DFT results

DFT-PBEsol gives Se substituting for Br in a sheet of ScBr3 (16.7% Se) a calculated widest band gap in the vicinity of the Fermi level of 1.966 eV and a calculated gap between the highest occupied and lowest unoccupied levels of 0.311 eV. DFT-HSE06 gives iridium replacing tellurium (Ir_Te) (6-fold site) in Te₄O₉ [R3̄, no. 148] (1 out of 16) (remark: doubtful) a calculated widest band gap in the vicinity of the Fermi level of 2.007 eV. DFT-PBEsol predicts that Al₃InAs₃Sb [P1, no. 1] has a calculated widest band gap in the vicinity of the Fermi level of 0.712 eV and a calculated gap between the highest occupied and lowest unoccupied levels of 0.712 eV. As measured, undoped V2Zn3O8 (Cmce) has a band gap of 2.96 eV (powder, UV-vis absorption edge with integrating sphere). PBEsol+U predicts that rhenium replacing vanadium (Re_V) in alpha-V₂Zn₃O₈ (1 out of 4) has a calculated widest band gap in the vicinity of the Fermi level of 2.296 eV and a calculated gap between the highest occupied and lowest unoccupied levels of 0.447 eV. DFT-HSE06 gives magnesium replacing calcium (Mg_Ca) in β-CaB₄O₇ (1 out of 4) a calculated widest band gap in the vicinity of the Fermi level of 7.148 eV and a calculated gap between the highest occupied and lowest unoccupied levels of 7.148 eV. PBEsol+D3(BJ) gives a neutral hydrogen vacancy defect (Vac_H) (site 2 of 2) in K₄H₃F [I4/mmm, no. 139] (calculated in a cell of 32 atoms) a calculated widest band gap in the vicinity of the Fermi level of 2.169 eV and a calculated gap between the highest occupied and lowest unoccupied levels of 0.527 eV. DFT-PBEsol gives a neutral oxygen interstitial (Oᵢ) in Pb₂LuSbO₆ [C2/m, no. 12] (calculated in a cell of 30 atoms) (remark: doubtful: the cell's symmetry or starting geometry may have kept it from a lower structure) a calculated widest band gap in the vicinity of the Fermi level of 1.767 eV and a calculated gap between the highest occupied and lowest unoccupied levels of 0.089 eV. r²SCAN+D3(BJ) gives NaGaAs [C2/m] a calculated widest band gap in the vicinity of the Fermi level of 0.448 eV and a calculated gap between the highest occupied and lowest unoccupied levels of 0.448 eV. DFT (LDA) gives NaSr2InBr6 [R3] (remark: doubtful: it relaxed to a cell whose proportions differ from the given one's by over 8%) a calculated widest band gap in the vicinity of the Fermi level of 2.679 eV and a calculated gap between the highest occupied and lowest unoccupied levels of 2.679 eV. SCAN0 predicts that a neutral tellurium vacancy defect (Vac_Te) (site 2 of 2) in Zn₅S₂SeTe₂ [Cm, no. 8] (calculated in a cell of 30 atoms) has a calculated widest band gap in the vicinity of the Fermi level of 2.988 eV and a calculated gap between the highest occupied and lowest unoccupied levels of 2.988 eV. Experimentally, undoped SrNb2O6 (P21/c) has a band gap of 4.18 eV (powder, UV-vis diffuse reflectance absorption edge). RS-DDH predicts that Se substituting for O (site 5 of 6) in SrNb2O6 [P21/c] (1 in 24) has a calculated widest band gap in the vicinity of the Fermi level of 3.060 eV and a calculated gap between the highest occupied and lowest unoccupied levels of 3.060 eV. Experimentally, undoped CaF2 (Fm-3m) has a band gap of 12.0 eV (approximate value). PBEsol+D3(BJ) gives strontium replacing calcium (Sr_Ca) in cotunnite-type CaF₂ (1 out of 8) a calculated widest band gap in the vicinity of the Fermi level of 7.314 eV and a calculated gap between the highest occupied and lowest unoccupied levels of 7.314 eV. DFT-HSE06 gives CaGe3S4 [Pm] a calculated widest band gap in the vicinity of the Fermi level of 1.085 eV and a calculated gap between the highest occupied and lowest unoccupied levels of 1.085 eV. DFT-HSE06 predicts that BaCN2 [R-3c] has a calculated widest band gap in the vicinity of the Fermi level of 3.287 eV and a calculated gap between the highest occupied and lowest unoccupied levels of 3.287 eV. DFT-HSE06 gives lead replacing gold (Pb_Au) in AuAgBaS₂ [C2/m, no. 12] (1 out of 6) a calculated widest band gap in the vicinity of the Fermi level of 2.198 eV and a calculated gap between the highest occupied and lowest unoccupied levels of 0.000 eV. DD-r²SCANH predicts that selenium replacing tellurium (Se_Te) (site 3 of 4) in Cd₃Mg₃S₂Te₄ [P1, no. 1] (1 out of 12) has a calculated widest band gap in the vicinity of the Fermi level of 2.465 eV and a calculated gap between the highest occupied and lowest unoccupied levels of 2.465 eV. evGW0@r²SCAN gives chlorine replacing selenium (Cl_Se) (3-fold site) in Cd₂BaCs₂Se₄ [C2/m, no. 12] (1 out of 12) (remark: doubtful) a calculated widest band gap in the vicinity of the Fermi level of 1.152 eV. DFT-HSE06 gives a nanosheet of Sn₂HfS₆ a calculated widest band gap in the vicinity of the Fermi level of 2.003 eV and a calculated gap between the highest occupied and lowest unoccupied levels of 2.003 eV. DD-RSH-CAM predicts that niobium replacing selenium (Nb_Se) in Li₄SeO₅ [C2/c, no. 15] (1 out of 4) (remark: doubtful: the run may have ended in a false, metastable or unconverged electronic or spin state) has a calculated widest band gap in the vicinity of the Fermi level of 4.986 eV, a calculated gap between the highest occupied and lowest unoccupied levels of 0.000 eV and a maximum site-projected spin moment of 0.368 μ_B. In the lab, MgGeN2 (Pna21) shows a band gap of 4.28 eV (film, optical transmittance). MN15-L predicts that orthorhombic MgGeN₂ has a calculated widest band gap in the vicinity of the Fermi level of 3.427 eV and a calculated gap between the highest occupied and lowest unoccupied levels of 3.427 eV. r²SCANh predicts that Cr₂Si₂O₇ [C2/m, no. 12] (remark: not the ground state) has a calculated widest band gap in the vicinity of the Fermi level of 3.560 eV, a calculated gap between the highest occupied and lowest unoccupied levels of 3.560 eV and a maximum site-projected spin moment of 2.619 μ_B. DFT-r2SCAN gives a neutral mercury-on-sulfur antisite (Hg_S) in HgCdSTe [I2₁2₁2₁, no. 24] (calculated in a cell of 32 atoms) a calculated widest band gap in the vicinity of the Fermi level of 0.306 eV and a calculated gap between the highest occupied and lowest unoccupied levels of 0.021 eV. DFT-PBEsol gives a nanosheet of GeAs₂ a calculated widest band gap in the vicinity of the Fermi level of 1.043 eV and a calculated gap between the highest occupied and lowest unoccupied levels of 1.043 eV. Experimentally, undoped Mg2SiO4 (forsterite, Pnma) has a band gap of 8.4 eV (single crystal). DFT-HSE06 predicts that rhodium replacing magnesium (Rh_Mg) in gamma-Mg₂SiO₄ (1 out of 8) has a calculated widest band gap in the vicinity of the Fermi level of 1.756 eV, a calculated gap between the highest occupied and lowest unoccupied levels of 1.756 eV, a net magnetic moment of the simulation cell (spin only) of 1 μ_B and a maximum site-projected spin moment of 0.739 μ_B. rev-vdW-DF2 predicts that Ti substituting for W in Bi2WO6 [Aea2] (1 in 4) has a calculated widest band gap in the vicinity of the Fermi level of 1.329 eV and a calculated gap between the highest occupied and lowest unoccupied levels of 1.329 eV. AM05 gives a neutral cesium-on-rubidium antisite (Cs_Rb) in RbCsH₂ [Cmmm, no. 65] (biaxial ε∥ = +1.2% on (110), 32 atoms/cell) a calculated widest band gap in the vicinity of the Fermi level of 2.326 eV and a calculated gap between the highest occupied and lowest unoccupied levels of 2.326 eV. When AlLaO3 (R-3c) is measured, the band gap is 5.6 eV (perovskite). DFT-HSE06 predicts that rhombohedral AlLaO₃ [R3̄c, no. 167] has a calculated widest band gap in the vicinity of the Fermi level of 5.514 eV and a calculated gap between the highest occupied and lowest unoccupied levels of 5.514 eV. DSH gives copper replacing silver (Cu_Ag) in HgAg₂O₄ [I4₁/a, no. 88] (1 out of 8) a calculated widest band gap in the vicinity of the Fermi level of 2.189 eV and a calculated gap between the highest occupied and lowest unoccupied levels of 2.189 eV. HISS predicts that Ba substituting for La in LaNi2O4 [C2/c] (1 in 4) (remark: doubtful: the cell isn't fully relaxed) has a calculated widest band gap in the vicinity of the Fermi level of 1.078 eV, a calculated gap between the highest occupied and lowest unoccupied levels of 1.078 eV, a net magnetic moment of the simulation cell (spin only) of 5 μ_B and a maximum site-projected spin moment of 0.892 μ_B. GW (G0W0@r²SCAN) gives a neutral hydrogen vacancy defect (Vac_H) in Li₄HF₃ [Pm3̄m, no. 221] (calculated in a cell of 32 atoms) (remark: doubtful) a calculated widest band gap in the vicinity of the Fermi level of 4.510 eV. DFT-HSE06 gives a neutral sodium vacancy defect (Vac_Na) (site 3 of 3) in Na₅H₄F [R3̄m, no. 166] (calculated in a cell of 30 atoms) a calculated widest band gap in the vicinity of the Fermi level of 4.283 eV, a calculated gap between the highest occupied and lowest unoccupied levels of 0.000 eV, a net magnetic moment of the simulation cell (spin only) of 1 μ_B and a maximum site-projected spin moment of 0.166 μ_B. r²SCAN+rVV10 gives AlK₃O₃ [C2/m, no. 12] a calculated widest band gap in the vicinity of the Fermi level of 3.652 eV and a calculated gap between the highest occupied and lowest unoccupied levels of 3.652 eV.